Simulation summary

Q: What does SevenNet-0 (machine-learned potential) give for neutral lead on the selenium site (PbSe) in Li2PbGeSe4 (#121) (32-atom cell, from the pure elements)?
A: The defect formation energy is 1.39 eV.

Q: What does AM05 give for TiNi2Cu (100) (#59) (4.2 Å film) (remark: doubtful: it includes the strain energy of another functional's geometry)?
A: The surface energy is 2.40 J/m2.

Task: estimate the PET-OMAD-S (machine-learned potential) result for CaPtZn3 (110) (#63) (10.3 Å film).
Answer: surface energy 0.95 J/m2

Q: What does r2SCAN+D3(BJ) give for CdSn5O6 (#6)?
A: The density of states within about 0.4 eV of the Fermi level is 0.087 states/eV per atom.

Q: What does DFT (LDA) give for InGa6P4As3 (#8)?
A: The computed widest gap near the Fermi level is 0.541 eV and the computed gap between filled and empty levels is 0.541 eV.

Task: estimate the DFT-PBEsol result for a (100) film of NbPt (about 9 Å thick, with Ta for the outermost Nb).
Answer: mean distance to the nearest neighbour 2.721 Å, height between the outermost atoms 6.948 Å and distance from a replaced site to the nearest atom of the rest of the film 2.732 Å

Task: estimate the r2SCAN+SOC result for a neutral missing tin atom (VSn) in SrAu2ZnSn (#119) (25-atom cell).
Answer: density of states within about 0.4 eV of the Fermi level 0.429 states/eV per atom

Task: estimate the hybrid DFT (HSE06) result for neutral yttrium on the indium site (YIn) (site 2 of 2) in CsYIn2Br6 (#146) (30-atom cell, from the pure elements) (remark: doubtful: it includes the strain energy of another functional's geometry).
Answer: defect formation energy -0.02 eV

Q: What does HISS give for the (11-20) surface of Sc2PAs (R-3m) (3.8 Å film)?
A: The ionization energy is 5.30 eV.

Task: estimate the hybrid DFT (HSE06) result for the (110) surface of CoCu3Al (I4mm) (5.6 Å film) (remark: doubtful: it includes the strain energy of another functional's geometry).
Answer: surface energy 1.26 J/m2

Task: estimate the hybrid DFT (HSE06) result for the (10-10) surface of Ca2YGa6 (P6/mmm) (19.0 Å film).
Answer: density of states within about 0.2 eV of the Fermi level 0.389 states/eV per atom

Task: estimate the mTASK result for W6Ag (10-10) (#148) (3.4 Å film).
Answer: density of states within about 0.2 eV of the Fermi level 0.789 states/eV per atom

Q: What does DFT (LDA) give for Sc3Co2Pd (#123)?
A: The net moment is 0.05 μB/atom.

Task: estimate the PET-OMat-S+D3(BJ) (machine-learned potential) result for neutral zinc on the magnesium site (ZnMg) in ordered Mg0.4Zn0.6Te (#119) (30-atom cell, from the pure elements).
Answer: defect formation energy 0.81 eV

Task: estimate the DFT-PBEsol result for a (100) surface slab of NiHfAs2 (about 10 Å thick (on the ordered crystal's own axes), with P for the outermost As).
Answer: mean distance to the nearest neighbour 2.440 Å, height between the outermost atoms 7.550 Å and distance from a replaced site to the nearest atom of the rest of the film 2.146 Å

Task: estimate the hybrid DFT (HSE06) result for Co4Ni4Cu5Ru (#6).
Answer: density of states within about 0.4 eV of the Fermi level 0.316 states/eV per atom, spin polarisation near the Fermi level -25.02 % and largest spin moment on one atom 2.071 μB

Q: What does DFT (r2SCAN) give for Mo3GaB3 (#44)?
A: The energy of formation is -0.28 eV/atom.

Task: estimate the optB86b-vdW result for a neutral magnesium self-interstitial (Mg_{i}) in MgCr5S8 (#119) (28-atom cell).
Answer: density of states within about 0.4 eV of the Fermi level 0.273 states/eV per atom, spin polarisation near the Fermi level 31.94 %, net spin moment of the cell 33.51 μB and largest spin moment on one atom 3.522 μB

Task: estimate the mBEEF result for chalcopyrite CdSiAs2.
Answer: computed widest gap near the Fermi level 1.173 eV and computed gap between filled and empty levels 1.173 eV
In experiments on CdSiAs2 (I-42d), the band gap is 1.6 eV.

Q: What does r2SCAN+SOC give for bismuth-site arsenic (AsBi) in Mg2Au3Bi (#123) (1 in 4) (remark: doubtful: it includes the strain energy of another functional's geometry)?
A: The substitution energy is 0.48 eV.

Q: What does hybrid DFT (HSE06) give for Ru4NiAl4Ge (#8)?
A: The density of states within about 0.4 eV of the Fermi level is 0.190 states/eV per atom and the energy of mixing from Ru4NiGe5 and Ru4NiAl5 in the C2/m structure is -76.35 meV/atom.

Task: estimate the hybrid DFT (HSE06) result for tin-site ruthenium (RuSn) in kesterite Cu2ZnSnSe4 (#82) (1 in 4).
Answer: computed widest gap near the Fermi level 1.039 eV and computed gap between filled and empty levels 1.039 eV
In the lab, undoped Cu2ZnSnSe4 (I-4) shows a band gap of 1.04 eV.

Task: estimate the DFT-PBEsol result for La2YScO6 (#146).
Answer: static permittivity 21.5

Task: estimate the B3LYP result for ferroelectric LiTaO3 (#161).
Answer: computed widest gap near the Fermi level 5.733 eV and computed gap between filled and empty levels 5.733 eV
Experiment gives it a band gap of 4.8 eV.

Q: What does HISS give for a neutral Fe-on-Pd antisite in FePd3 (P63/mmc) (24-atom cell) (remark: doubtful: the cells may be in different spin or electronic states, so their differences needn't come from the stated change)?
A: The density of states within about 0.4 eV of the Fermi level is 0.323 states/eV per atom, the spin polarisation near the Fermi level is -34.53 %, the net spin moment of the cell is 26.99 μB and the largest spin moment on one atom is 3.660 μB.

Task: estimate the HLE17 result for KSmPdO3 (C2/m).
Answer: largest spin moment on one atom 5.190 μB

Task: estimate the hybrid DFT (HSE06) result for CoAg2Cu (11-20) (#160) (6.8 Å film).
Answer: density of states within about 0.2 eV of the Fermi level 0.251 states/eV per atom, spin polarisation near the Fermi level -3.78 % and largest spin moment on one atom 2.106 μB

Q: What does rVV10 give for a neutral missing sulfur atom (VS) (site 5 of 7) in TaW3S7Te (#1) (24-atom cell, from the pure elements) (remark: doubtful: it relaxed to a cell whose proportions differ from the given one's by over 8%)?
A: The defect formation energy is 3.30 eV.

Q: What does DFT (r2SCAN) give for sulfur-site selenium (SeS) (site 2 of 2) in Cu2HgSnS3Te (#8) (1 in 12)?
A: The substitution energy is 0.09 eV.

Q: What does optB88-vdW give for a (010) film of Y2NiGe (about 8 Å thick (on the ordered crystal's own axes))?
A: The work function is 3.02 eV.

Task: estimate the HSE06+D3(BJ) result for sulfur-site chlorine (ClS) (site 7 of 8) in NbW3S8 (#6) (1 in 32).
Answer: density of states within about 0.4 eV of the Fermi level 0.169 states/eV per atom

Task: estimate the DFT (r2SCAN) result for gallium-site antimony (SbGa) in WZ GaAs (1 in 18) (remark: doubtful).
Answer: substitution energy 2.59 eV